GGA-PBE predicts that MgZnO2 (Ama2) has a lattice constant a of 6.572 Å, a lattice constant b of 7.902 Å, a lattice constant c of 7.905 Å, a density of 3.937 g/cm³ and a mean distance to the nearest neighbour of 1.969 Å.
GGA-PBEsol gives WTiO₄ (Cmmm, No. 65) a lattice constant a of 6.628 Å, a lattice constant b of 6.858 Å, a lattice constant c of 2.837 Å, a density of 7.616 g/cm³, a mean distance to the nearest neighbour of 1.971 Å and a shortest distance from Ti to its first shell of neighbours of 1.962 Å.
GGA-PBE predicts that FeNiSi4 (R-3m) has a lattice constant a of 3.807 Å, a lattice constant c of 18.75 Å, a density of 4.802 g/cm³ and a mean distance to the nearest neighbour of 2.315 Å.
GGA-PBEsol gives N-phase NaNbO₃ a lattice constant a of 5.484 Å, a lattice constant c of 13.70 Å, a density of 4.576 g/cm³, a mean distance to the nearest neighbour of 1.995 Å, a shortest distance from Na to its first shell of neighbours of 2.404 Å and a longest distance from Na to its first shell of neighbours of 2.538 Å. Measurements on it find a = 5.486, c = 13.73 Å (84 K, diffraction). Measurements on NaNbO3 (perovskite type) find a density of 4.556 g/cm³ (X-ray cell volume).
GGA-PBE gives Pt₃Fe (P4/mmm, No. 123) a lattice constant a of 3.918 Å, a lattice constant c of 3.876 Å, a density of 17.89 g/cm³, a mean distance to the nearest neighbour of 2.756 Å, a shortest distance from Pt to its first shell of neighbours of 2.756 Å and a longest distance from Pt to its first shell of neighbours of 2.770 Å. In the lab, Pt3Fe (isoferroplatinum, Pm-3m) shows a density of 18.42 g/cm³ (calculated from X-ray cell).
GGA-PBE gives Na₆Cl₅Br (Cmmm, No. 65) a lattice constant a of 5.751 Å, a lattice constant b of 17.22 Å, a lattice constant c of 5.747 Å, a density of 2.305 g/cm³, a mean distance to the nearest neighbour of 2.838 Å and a shortest distance from Na to its first shell of neighbours of 2.788 Å.
GGA-PBEsol gives ZrSnS₄ (P-4m2, No. 115) a lattice constant a of 4.350 Å, a lattice constant c of 6.669 Å, a density of 4.450 g/cm³, a mean distance to the nearest neighbour of 2.511 Å, a shortest distance from Sn to its first shell of neighbours of 2.544 Å and a longest distance from Sn to its first shell of neighbours of 2.544 Å.
GGA-PBE gives DyCo3As2 (C2/m) a lattice constant a of 15.42 Å, a lattice constant b of 3.782 Å, a lattice constant c of 9.376 Å and a β of the conventional cell of 106.9 °.